Calculated properties

GePTe3 (space group R-3, no. 148), -3% biaxial strain in the (0001) plane by LDA -> lowest optical phonon at the zone centre (negative if imaginary) 54.18 cm⁻¹
hexagonal tungsten disilicide (space group P6_222, no. 180), -1% biaxial strain in the (10-10) plane by r2SCAN (remark: doubtful: the gap is so narrow that the bands may be crossed or inverted) -> calculated smallest direct gap 0.761 eV
NbRhSn half-Heusler, +1.5% uniaxial strain along [111] by PBEsol -> energy relative to the unstrained cell 2.426 meV/atom, uniaxial stress, positive in tension 2.770 GPa
Yb6NbO12 (space group R-3, no. 148) by PBEsol -> shear modulus (Hill average) 69.59 GPa, Young's modulus (Hill average) 182.0 GPa, elastic constant C11 251.9 GPa, elastic constant C12 123.3 GPa, elastic constant C13 99.53 GPa, elastic constant C33 272.9 GPa
B1 magnesium telluride by AFQMC -> volume 26 Å³ per atom; vs measured: MgTe (P63mc): volume 33.00 Å³/atom (diffraction)
K2Sr2AsP (space group P-4m2, no. 115), on the lattice of K2Ba2AsP by r2SCAN (remark: without LO-TO splitting) -> highest zone-center phonon 176 cm⁻¹
MoNiGe2 (space group P4mm, no. 99), on the lattice of MoNiCu2 by PBEsol -> phonon-limited resistivity at 300 K 18 μΩ cm
HfNb3S8 (space group C2/m) by r²SCAN+D3(BJ) -> volume 20 Å³ per atom